We ran GFN1-xTB (tight binding) on omega-phase titanium (uniaxial strain ∥ [11-20]: +1%) and found that its volume is 18.3 Å³ per atom. In the lab, unstrained Ti (P63/mmc) shows a volume of 17.64 Å³/atom (diffraction).
We ran PBE+D3(BJ) on Bi2SSeTe in P21/m and found that its energy relative to the R3m order with 100% unlike pairs is 4.580 meV/atom.
We ran SevenNet-l3i5 (machine-learned potential) on HfTiMo2Si8 in Pm (+1.6% biaxial strain in the (100) plane) and found that its volume is 14.7 Å³ per atom.
When TiSi3O8 in C2/m, No. 12 is calculated with PBE, the computed band gap is 1.73 eV.
We ran WC on NaTl-type CdLi in Fd-3m, No. 227 and found that its density of states within about 0.2 eV of the Fermi level is 0.324 states/eV per atom and its mean Fermi velocity is 10.41 10⁵ m/s.
When TiGeN2O in Cc, No. 9 ([001], [100] shear strain component = +1.5%) is calculated with PBE, the hole mass (harmonic mean over directions) is 1.978 m_e, the energy relative to the unstrained cell is 0.268 meV/atom and the shear stress is 0.366 GPa.
When FeB-type titanium monosilicide (uniaxial strain ∥ [010]: -1.6%) is calculated with r2SCAN, the volume is 14.7 Å³ per atom.
When ReBeN2 in P6_3/mmc, No. 194 is calculated with WC, the density of states within about 0.2 eV of the Fermi level is 0.509 states/eV per atom.